Calculated properties

At the HISS level, NbV2Zn3 (C2/m) shows a volume of 14.2 Å³ per atom.
At the r2SCAN level, Nb2CSb (R-3m) shows a density of states within about 0.2 eV of the Fermi level of 0.668 states/eV per atom, a mean Fermi velocity of 4.333 10⁵ m/s, a Drude plasma energy (mean over directions) of 4.879 eV, a Drude plasma energy (in the basal plane) of 5.234 eV, a Drude plasma energy (along c) of 4.076 eV and a resistivity times mean free path, ρλ (mean over directions) of 10.29 10⁻¹⁶ Ω m².
In experiments on GaAl2N3 (alloy, P63mc), the band gap is 4.87 eV (film, optical transmittance and reflectance). According to HSE03, GaAl2N3 (P63mc) (-1% biaxial strain in the (0001) plane) has a computed smallest direct gap of 4.378 eV.
According to r2SCAN, Y2PdN2 (I4/mmm) has a formation energy of -1.58 eV per atom.
According to HSE06, HgZn3S4 (R3m) has a computed band gap of 1.86 eV.
At the PBEsol level, Sc4In3N7 (R-3m) shows a formation energy of -1.09 eV per atom.
At the vdW-DF3-opt1 level, B2Al4AsSb5 (P3m1) (+6.75% shear, axes [0001] and [1-100]) shows an energy relative to the unstrained cell of 10.48 meV/atom and a shear stress of 1.986 GPa.
At the r2SCAN level, NaLiO2 (P6_3/mmc) shows a mean electron effective mass of 0.59 electron masses.
At the PBEsol level, GaAlNP (P3m1) (-2.25% uniaxial strain along [11-20], other dimensions held) shows a lowest optical phonon at the zone centre (negative if imaginary) of 62.81 cm⁻¹.
According to PET-OMat-S (machine-learned potential), Cs2BaMnBr6 (P-3m1) (in the Cs2SrMnBr6 lattice) (remark: without LO-TO splitting) has a highest zone-center phonon frequency of 177 cm⁻¹.
At the HSE12 level, Co4HfGa3 (Im-3m) (remark: doubtful) shows an energy of mixing from CoGa and CoHf in the Pm-3m structure of -139.3 meV/atom.
As measured, unstrained Si (phase not stated) has a band gap of 1.17 eV (indirect, X valley). At the r2SCAN level, Si (C2/m) (+4.5% biaxial strain in the (001) plane) (remark: doubtful: the gap is so narrow that the bands may be crossed or inverted) shows a computed band gap of 0.10 eV.
At the PET-OMat-S (machine-learned potential) level, HfRhPdCu (Pmmm) shows a bulk modulus of 178 GPa.
According to PBEsol, HfZr3C2As2 (P3m1) has a formation energy of -1.06 eV per atom.
At the r2SCAN level, LaSbS2F2 (Pmn2_1) ((001)-plane biaxial strain: +2.25%, cell clamped out of plane) (remark: doubtful: two programs disagree under PBEsol) shows a shortest distance from La to its first shell of neighbours of 2.362 Å.
At the mBJ level, SnSi6C7 (I-4m2) shows a mean electron effective mass of 0.33 electron masses.
According to PBEsol, GaAl3AsSb3 (R3m) (+1.5% uniaxial strain parallel to [1-100]) has a volume of 27.6 Å³ per atom.
At the r2SCAN level, wurtzite InAs (P63mc) (+1% uniaxial strain along [11-20]) shows a lowest optical phonon at the zone centre (negative if imaginary) of 42.00 cm⁻¹.
At the HSE06 level, Pd2In3 (P-3m1) (biaxially strained by -1.6% in the (0001) plane) (remark: doubtful: the k-mesh, or the interpolation on it, may be too coarse; without LO-TO splitting) shows a highest zone-center phonon frequency of 178 cm⁻¹.
According to LDA, Mg6Si2N (Fm-3m) (remark: doubtful: it includes the strain energy of another functional's geometry) has a formation energy of -0.32 eV per atom.
According to r2SCAN, BaCaPt2N2 (P-4m2) has a density of 8.761 g/cm³, a mean distance to the nearest neighbour of 2.182 Å, a lattice constant a of 3.824 Å, a lattice constant c of 7.720 Å and a mean distance from the Pt site to its 2 nearest neighbours of 1.912 Å.
According to HSE06, Ca5Sb2OTe (P4/mmm) has a bulk modulus of 48 GPa.
According to r2SCAN+rVV10, Sr2Mg4BiSb3 (Amm2) (remark: doubtful) has a mean electron effective mass of 0.31 electron masses.
At the PBEsol level, Sn4SSe2Te (Cmmm) shows a formation energy of -0.41 eV per atom.